{"formula": "rock-salt MgSe", "sg": "Fm-3m", "case": "under uniaxial strain of +1.5% in the [110] direction, other dimensions fixed", "xc": "r²SCAN", "remark": "without LO-TO splitting", "highest optical phonon frequency at Γ [1/cm]": 184}
{"formula": "SnSi3C4", "sg": "P-43m", "xc": "LDA", "remark": "without LO-TO splitting", "highest optical phonon frequency at Γ [1/cm]": 801}
{"formula": "GaIn2AlO6", "sg": "R3", "xc": "SevenNet-l3i5 (machine-learned potential)", "remark": "without LO-TO splitting", "highest optical phonon frequency at Γ [1/cm]": 638}
{"formula": "ordered GaTe0.25Se0.75", "sg": "P3m1", "xc": "PBE+D3(BJ)", "remark": "without LO-TO splitting", "highest optical phonon frequency at Γ [1/cm]": 296}
{"formula": "ZrSnS4", "case": "sheet, -1% uniaxial strain in its plane, at right angles to a shortest lattice vector", "xc": "MACE-MPA-0 (machine-learned potential)", "remark": "without LO-TO splitting", "highest optical phonon frequency at Γ [1/cm]": 301}
{"formula": "ordered Sn1.5Ge0.5C", "sg": "P3m1", "xc": "PET-OMat-S (machine-learned potential)", "remark": "without LO-TO splitting", "highest optical phonon frequency at Γ [1/cm]": 528}
{"formula": "ordered Zn0.5Cd0.5O", "sg": "P4/mmm", "case": "(100)-plane biaxial strain: +2.4%", "xc": "MACE-MPA-0 (machine-learned potential)", "remark": "without LO-TO splitting", "highest optical phonon frequency at Γ [1/cm]": 406}
{"formula": "MoSnS4", "sg": "P-6m2", "xc": "optB88-vdW", "remark": "without LO-TO splitting", "highest optical phonon frequency at Γ [1/cm]": 409}
{"formula": "CV2", "sg": "P-3m1", "xc": "GGA-PBEsol", "remark": "without LO-TO splitting", "highest optical phonon frequency at Γ [1/cm]": 703}
{"formula": "ordered Sn0.5Si0.5", "sg": "F-43m", "case": "(111)-plane biaxial strain: -3%", "xc": "GFN1-xTB (tight binding)", "remark": "without LO-TO splitting", "highest optical phonon frequency at Γ [1/cm]": 376}
{"formula": "SrSe", "sg": "Fm-3m", "case": "keeping the SrS lattice", "xc": "PET-OMat-S (machine-learned potential)", "remark": "without LO-TO splitting", "highest optical phonon frequency at Γ [1/cm]": 161, "expt.": "unstrained SrSe (Fm-3m): zone-centre TO phonon 141 cm⁻¹"}
{"formula": "CsRbAgInI6", "sg": "F-43m", "xc": "GGA-PBEsol", "remark": "without LO-TO splitting", "highest optical phonon frequency at Γ [1/cm]": 143}
{"formula": "NaAgO", "sg": "I4/mmm", "case": "+1% strain applied along the [001] axis", "xc": "GGA-PBE", "remark": "without LO-TO splitting", "highest optical phonon frequency at Γ [1/cm]": 483}
{"formula": "GaP", "sg": "R-3m", "case": "+2% biaxial strain in the (11-20) plane, other dimensions held", "xc": "r2SCAN+D4", "remark": "without LO-TO splitting", "highest optical phonon frequency at Γ [1/cm]": 447, "expt.": "unstrained GaP (zinc blende, F-43m): highest zone-centre phonon 367 cm⁻¹ (Raman spectroscopy)"}
{"formula": "ZnSe", "sg": "F-43m", "case": "on the lattice of ZnS", "xc": "Stillinger-Weber (force field)", "remark": "without LO-TO splitting", "highest optical phonon frequency at Γ [1/cm]": 382, "expt.": "unstrained ZnSe (zinc blende, F-43m): highest zone-centre phonon 205 cm⁻¹ (powder, 300 K, Raman scattering)"}
{"formula": "rock-salt LiCl", "case": "(110)-plane biaxial strain: -1%", "xc": "GGA-PBEsol", "remark": "without LO-TO splitting", "highest optical phonon frequency at Γ [1/cm]": 231, "expt.": "LiCl (Fm-3m): highest zone-centre phonon 201 cm⁻¹ (film, far-infrared transmission)"}
{"formula": "ordered Mg0.5Zn0.5O", "sg": "R3m", "case": "(10-10)-plane biaxial strain: -0.75%", "xc": "rigid-ion Morse (force field)", "remark": "without LO-TO splitting", "highest optical phonon frequency at Γ [1/cm]": 653}
{"formula": "Li2CrO4", "sg": "Cmcm", "xc": "r²SCAN", "remark": "without LO-TO splitting", "highest optical phonon frequency at Γ [1/cm]": 971}
{"formula": "ZrNbN2", "sg": "P-6m2", "xc": "r²SCAN", "remark": "without LO-TO splitting", "highest optical phonon frequency at Γ [1/cm]": 643}
{"formula": "YTaO4", "sg": "P-4m2", "xc": "GGA-PBEsol", "remark": "without LO-TO splitting", "highest optical phonon frequency at Γ [1/cm]": 664, "expt.": "YTaO4 (C2/c): highest zone-centre phonon 825 cm⁻¹ (powder, Raman at room temperature)"}
{"formula": "WSO6", "case": "nanosheet", "xc": "GGA-PBEsol", "remark": "without LO-TO splitting", "highest optical phonon frequency at Γ [1/cm]": 1413}
{"formula": "ordered In0.5Ga0.5Bi", "sg": "P-4m2", "xc": "PET-MAD-S 1.6 (machine-learned potential)", "remark": "without LO-TO splitting", "highest optical phonon frequency at Γ [1/cm]": 178}
{"formula": "InGaAlN3", "sg": "P3m1", "xc": "SevenNet-0 (machine-learned potential)", "remark": "without LO-TO splitting", "highest optical phonon frequency at Γ [1/cm]": 709}
{"formula": "NiSi", "sg": "Pmmn", "case": "-2.4% biaxial strain in the (100) plane", "xc": "PET-MAD-S 1.6 (machine-learned potential)", "remark": "without LO-TO splitting", "highest optical phonon frequency at Γ [1/cm]": 464, "expt.": "NiSi (Pnma): highest zone-centre phonon 398 cm⁻¹ (film, Raman scattering at room temperature)"}
{"formula": "Ti6GaAlC2", "sg": "P4/mmm", "xc": "PET-OMat-S (machine-learned potential)", "remark": "without LO-TO splitting", "highest optical phonon frequency at Γ [1/cm]": 702}
{"formula": "wurtzite CdSe", "xc": "GGA-PBEsol", "remark": "without LO-TO splitting", "highest optical phonon frequency at Γ [1/cm]": 184}
{"formula": "ordered Ga0.625Al0.375N", "sg": "P3m1", "xc": "GGA-PBE", "remark": "without LO-TO splitting", "highest optical phonon frequency at Γ [1/cm]": 787}
{"formula": "Ru5Ir", "sg": "R32", "xc": "GGA-PBEsol", "remark": "without LO-TO splitting", "highest optical phonon frequency at Γ [1/cm]": 264}
{"formula": "IrCo3Si4", "sg": "R3", "xc": "GFN1-xTB (tight binding)", "remark": "without LO-TO splitting", "highest optical phonon frequency at Γ [1/cm]": 386}
{"formula": "Bi3AsO7", "sg": "P-1", "xc": "SevenNet-0+D3(BJ) (machine-learned potential)", "remark": "without LO-TO splitting", "highest optical phonon frequency at Γ [1/cm]": 658}
{"formula": "cubic TiC", "xc": "r²SCAN", "remark": "without LO-TO splitting", "highest optical phonon frequency at Γ [1/cm]": 511}
{"formula": "ordered Mg0.5Zn0.5", "sg": "P-6m2", "case": "(0001)-plane biaxial strain: -0.75%", "xc": "PET-MAD-S 1.6 (machine-learned potential)", "remark": "without LO-TO splitting", "highest optical phonon frequency at Γ [1/cm]": 261}